r2SCAN meta-GGA run on ordered Si₀.₅Sn₀.₅ [No. 156] (remark: without LO-TO splitting) finished: top zone-centre optical mode = 351 1/cm
HSE06 hybrid DFT run on Sc2HfCu [P4/mmm], +1% uniaxial strain along [001] (remark: without LO-TO splitting) finished: top zone-centre optical mode = 179 1/cm
HSE06+D3 run on BiSbTe₂Cl₂ [No. 6] (remark: without LO-TO splitting) finished: top zone-centre optical mode = 195 1/cm
DFT (PBEsol) run on Al₂GaBN₄ [No. 82] (remark: without LO-TO splitting) finished: top zone-centre optical mode = 787 1/cm
PET-OMat-S (machine-learned potential) run on HfZr2 [P6/mmm] (remark: without LO-TO splitting) finished: top zone-centre optical mode = 120 1/cm
DFT (PBEsol) run on SrMgIrGa [R3m] (remark: without LO-TO splitting) finished: top zone-centre optical mode = 269 1/cm
r2SCAN meta-GGA run on GaBa₃O₄F [No. 140] (remark: without LO-TO splitting) finished: top zone-centre optical mode = 633 1/cm
r2SCAN meta-GGA run on Sr2MnWO6 [I4/m] (remark: not the ground state; without LO-TO splitting) finished: top zone-centre optical mode = 811 1/cm; vs measured: Sr2MnWO6 (P21/c): highest zone-centre phonon = 830 cm⁻¹ (powder, Raman)
DFT-LDA run on TiAlC2 [P4/mmm] (remark: without LO-TO splitting) finished: top zone-centre optical mode = 616 1/cm
r2SCAN meta-GGA run on Ir₃Re [No. 194] (remark: without LO-TO splitting) finished: top zone-centre optical mode = 197 1/cm
DFT (PBEsol) run on chalcopyrite copper aluminum sulfide [No. 122], +3% biaxial strain in the (110) plane, other dimensions held (remark: without LO-TO splitting) finished: top zone-centre optical mode = 404 1/cm; vs measured: unstrained CuAlS2 (I-42d): highest zone-centre phonon = 446 cm⁻¹ (single crystal, 300 K, Raman scattering)
DFT (PBEsol) run on Sc₂OSeF₂ [No. 166] (remark: without LO-TO splitting) finished: top zone-centre optical mode = 601 1/cm
MACE-MPA-0 (machine-learned potential) run on GaHf₂O [No. 160], on the lattice of Ti2GaO (remark: without LO-TO splitting) finished: top zone-centre optical mode = 517 1/cm
DFT (PBEsol) run on YNiHgGe2 [I-4m2], +2.25% biaxial strain in the (001) plane, other dimensions held (remark: without LO-TO splitting) finished: top zone-centre optical mode = 259 1/cm
DFT (PBEsol) run on cubic calcium metasilicate perovskite [No. 221], +3% biaxial strain in the (110) plane (remark: without LO-TO splitting) finished: top zone-centre optical mode = 704 1/cm
PET-OMat-S+D3(BJ) (machine-learned potential) run on AgBS₂ [No. 122] (remark: without LO-TO splitting) finished: top zone-centre optical mode = 651 1/cm